First-principles data

r²SCAN+rVV10 gives the (110) facet of Ni3Fr2S4 [Fmmm] (slab thickness = 5.1 Å) a magnetic moment of 0.22 μ_B/atom.
PET-OMat-S (machine-learned potential) gives a neutral Sn vacancy (8-fold site) in Co3Sn2S2 [R-3m] (28-atom cell, from the pure elements) a formation enthalpy of 1.68 eV.
r²SCAN+D3(BJ) predicts that the neutral V_Ti defect (next to 8 Ti and 4 Zn) in ZnTi4 [I4/mmm] (25-atom host supercell) has a mean density of states in a window of roughly ±0.4 eV centred on E_F of 1.082 states/eV per atom.
PBEsol predicts that VTiMnS4 [Cm] has a lattice parameter along the a axis of 12.20 Å, a unit-cell edge length b of 3.238 Å, a unit-cell parameter c of 5.817 Å, a crystal density of 4.520 g/cm³, a mean nearest-neighbor separation of 2.311 Å and a lattice parameter β (conventional cell) of 115.6 °.
PBEsol gives the (100) facet of PtKRbTe2 [Imm2] (slab thickness = 8.0 Å) (remark: doubtful) a vacuum work function of 3.48 eV.
PET-OMAD-S+D3(BJ) (machine-learned potential) predicts that AsSeCl [P3m1] has an arithmetic mean of the Voigt and Reuss shear moduli of 19.82 GPa, a Hill Young's modulus E_H of 50.21 GPa, an elastic constant C11 of 83.12 GPa, an elastic constant C12 of 25.54 GPa, an elastic constant C13 of 18.67 GPa and an elastic constant C33 of 45.87 GPa.
PBEsol gives LuScC3N6 [R3] (remark: doubtful) an electron band mass of 1.68 m_0.
PBEsol predicts that the (100) facet of In3Zr2Sc [Cmmm] (slab thickness = 13.2 Å) has a vacuum work function of 3.90 eV.
SevenNet-0 (machine-learned potential) gives AgPtZrMg [F-43m] a lowest ω_opt(Γ) (< 0 if imaginary) of 56.88 cm^-1.
HSE06 gives 2H-molybdenum(IV) telluride a calculated largest spacing between adjacent energy levels near the Fermi level of 1.178 eV and a calculated electronic gap between occupied and empty levels of 1.178 eV. In the lab, it shows a band gap of 1.0 eV (2H).
r2SCAN gives the (11-20) surface of SrTiSn3 [P63/mmc] (10.4 Å film) a vacuum work function of 4.14 eV.
PBEsol gives the (100) surface of TaNbN2 [Imm2] (4.3 Å film) a surface energy of 3.79 J m⁻².
HSE03 gives a 2D form of cadmium diiodide [P-3m1] (thickness of 2 layers) an EA of 3.71 eV.
HSE06 predicts that wurtzite-derived Mg2PN3 has a lattice parameter along the a axis of 9.708 Å, a unit-cell edge length b of 5.645 Å and a unit-cell parameter c of 4.705 Å. Experiment gives Mg2PN3 (Cmc21) a = 9.759, b = 5.635, c = 4.743 Å (diffraction, on the paper's own axes).
PET-MAD-S 1.6 (machine-learned potential) predicts that GaInAs2 [P-4m2] has a formation enthalpy of -0.39 eV/atom.
LDA predicts that the (010) surface of Sb2Se3 [P21/m] (8.0 Å film) has a calculated band-gap energy of 1.12 eV. Measurements on bulk Sb2Se3 (phase not stated) find a band gap of 1.2 eV (direct, approximate).
r2SCAN predicts that BiFeO3 [R-3c] has a crystal density of 8.636 g/cm³, a mean nearest-neighbor separation of 2.078 Å, a lattice parameter along the a axis of 5.604 Å, a unit-cell parameter c of 13.27 Å and a mean separation ⟨d⟩ between bismuth and its 9 closest neighbors of 2.627 Å. In the lab, BiFeO3 (R3c) shows a density of 8.38 g/cm³ (bulk).
HSE06 gives the neutral Al_As defect (site 2 of 2) in Al4PAs3 [I-42m] (64-atom host supercell) a net spin magnetisation per cell of 2 μB and a largest on-site spin moment of 0.166 μB.
GAM gives the (11-20) facet of TiZrB4 [P6/mmm] (slab thickness = 6.2 Å) a mean density of states in a window of roughly ±0.2 eV centred on E_F of 0.419 states/eV per atom.
rigid-ion Morse (force field) gives ZnMgGeO4 [Cm] a B_0 of 106 GPa.
PBEsol+DMFT predicts that the (11-20) surface of CrMo2CN2 [P-6m2] (5.6 Å film) has a highest long-lived on-site d-electron moment in the paramagnetic (PM) phase of 0.894 μB, a highest instantaneous on-site magnetic moment of the d electrons of 2.154 μB and a quasiparticle mass enhancement factor m*/m_b of 1.408.
r2SCAN gives the (010) facet of CuPtLa3 [C2/m] (slab thickness = 6.1 Å) a mean nearest-neighbor separation of 2.792 Å, a distance between the top and bottom atomic planes of the slab of 4.256 Å and a minimum interatomic distance of 2.462 Å.
r2SCAN predicts that Ga4PAsSb2 [I-4] has a lattice parameter along the a axis of 5.855 Å and a unit-cell parameter c of 11.61 Å.
LDA predicts that the Mn_V defect in α-divanadium pentoxide (x_Mn = 25%) has a net spin magnetisation per cell of 1.939 μB and a largest on-site spin moment of 1.749 μB.